* Cs4NaInTe4 (space group No. 23): PBE formation energy per atom -0.98 eV/atom
* K2SbF5 (space group Cmcm): r2SCAN+rVV10 formation energy per atom -2.87 eV/atom
* KTlF4 (space group No. 13): r2SCAN formation energy per atom -2.38 eV/atom
* CsTaSe3 (space group P63/mmc): HSEsol formation energy per atom -1.10 eV/atom
* KNaCoO3 (space group No. 4): r2SCAN+rVV10 formation energy per atom -1.48 eV/atom
* Eu3Cu2P3 (space group No. 166): r2SCAN formation energy per atom -1.13 eV/atom
* TiVSi (space group Pnma): PBE formation energy per atom -0.68 eV/atom
* Fe2O3 (space group No. 62): r2SCAN+U formation energy per atom -1.52 eV/atom; vs experiment: Fe2O3 (R-3c): formation enthalpy -823.5 kJ/mol (298 K, Kubaschewski thermochemical tables)